formula	symmetry	system	theory	remark	result	experimental value
hübnerite (MnWO₄)	-	-	B3LYP	-	calculated min. direct gap 3.80 eV	-
tetragonal Zr₂Ga	I4/mcm, tetragonal	-	MS2	-	net spin moment 0.00 μB/atom	-
GdAgGe	P-62m	-	AM05	-	net spin moment 2.34 μB/atom	-
BiCu3O2(SeO3)2Cl	Pmmn	-	HSEsol	-	calculated VBM–CBM gap 3.14 eV	-
monoclinic Rb₃Ta₂AsS₁₁	Cc, monoclinic	on the r2SCAN+rVV10 structure	B3LYP	-	calculated min. direct gap 3.26 eV	optical gap 2.21 eV (powder, electronic absorption spectroscopy)
orthorhombic Ba₃Ho₂P₄S₁₆	Pbcn, orthorhombic	-	BLYP	-	average volume per atom 27.8 A^3/atom	volume 24.58 Å³/atom (293 K, diffraction)
rock-salt AgCl	-	-	DFT-PBE	-	lattice parameter a 5.611 angstrom	a = 5.55 Å (cubic)
B20 RuGe	-	-	r²SCAN0	-	average volume per atom 13.9 A^3/atom	-
C15 YFe₂	Fd3̄m, cubic	-	PBE+D3	-	average volume per atom 15.3 A^3/atom	-
cubic HfMo₂	Fd3̄m, cubic	-	r²SCANh	-	heat of formation -0.17 eV atom⁻¹	formation enthalpy -19.2 kJ/mol (powder, high-temperature direct synthesis calorimetry)
orthorhombic InI	Cmcm, orthorhombic	-	BLYP	it relaxed far from the starting structure; of the electrons alone, at long wavelengths	refraction index 1.83; birefringence Δn 0.595	-
B1 NaBr	-	-	r²SCAN+rVV10	-	νTO(Γ) 149 cm-1	zone-centre TO phonon 134 cm⁻¹ (infrared reflectivity oscillator fit)
C15 LuRh₂	-	-	DFT-PBE	-	average volume per atom 17.4 A^3/atom	volume 16.58 Å³/atom (diffraction)
β-Mo₂N	-	-	r²SCAN+D3	-	bulk modulus K 328 GPa	Mo2N (phase not stated): bulk modulus 301 GPa
monoclinic NbSe₃	P2₁/m, monoclinic	-	MS2	-	net spin moment 0.00 μB/atom	-
Ag	Fm-3m	-	BLYP	-	shear modulus of a randomly oriented polycrystal 17.3 GPa; Young's modulus of a randomly oriented polycrystal 47.9 GPa; isotropic Poisson ratio ν 0.385; C11 82.9 GPa; C12 62.7 GPa; C13 62.7 GPa	shear modulus 30.3 GPa (293 K, isotropic aggregate), Young's modulus 75.8 GPa (fcc), Poisson's ratio 0.37 (fcc, 298 K), C11 124 GPa (single crystal, 300 K), C12 93 GPa (cubic, single crystal, 298 K, adiabatic)